Calculated properties

1. hexagonal chromium monohydride: rVV10 shear modulus (isotropic average) 157 GPa, isotropic Young's modulus 387 GPa, ν (polycrystalline) 0.236, elastic stiffness c11 427 GPa, elastic stiffness c12 164 GPa, elastic stiffness c13 141 GPa
2. Sr(N3)2 (strontium azide) (space group Fddd, No. 70): r2SCAN+rVV10 cell volume per atom 14.6 Å3/atom
3. Cs2SnI6 (cesium hexaiodostannate) (space group Fm-3m, No. 225): PBE+D3 cell volume per atom 43.8 Å3/atom; vs experimental value: volume = 43.67 Å³/atom (293 K, diffraction)
4. ilmenite iron(II) titanate: PET-OMATPES (a learned potential that was trained on r2SCAN), at its own relaxed structure and not DFT's cell volume per atom 10.3 Å3/atom; vs experimental value: volume = 10.53 Å³/atom (diffraction)
5. α-trimanganese tetraoxide: PBE0 theoretical bandgap energy 3.70 eV
6. K2WO4 (dipotassium tungstate) (space group C2/m, No. 12): vdW-DF2 cell volume per atom 19.2 Å3/atom; vs experimental value: volume = 18.36 Å³/atom (diffraction)
7. cubic spinel cadmium chromite: r2SCAN+U, with HSE06's ε∞ static relative permittivity 9.9
8. argutite (germania): MS2 shear modulus (isotropic average) 145 GPa, isotropic Young's modulus 361 GPa, ν (polycrystalline) 0.249, elastic stiffness c11 308 GPa, elastic stiffness c12 164 GPa, elastic stiffness c13 180 GPa; vs experimental value: shear modulus = 150 GPa (tetragonal), Young's modulus = 378 GPa (tetragonal, isotropic average), Poisson's ratio = 0.256 (rutile, 293 K, Hill average of single-crystal elastic constants, ultrasonic pulse), C11 = 337.2 GPa (single crystal, ultrasonics), C12 = 188.2 GPa (rutile structure, 298 K), C13 = 187.4 GPa (single crystal, ultrasonics)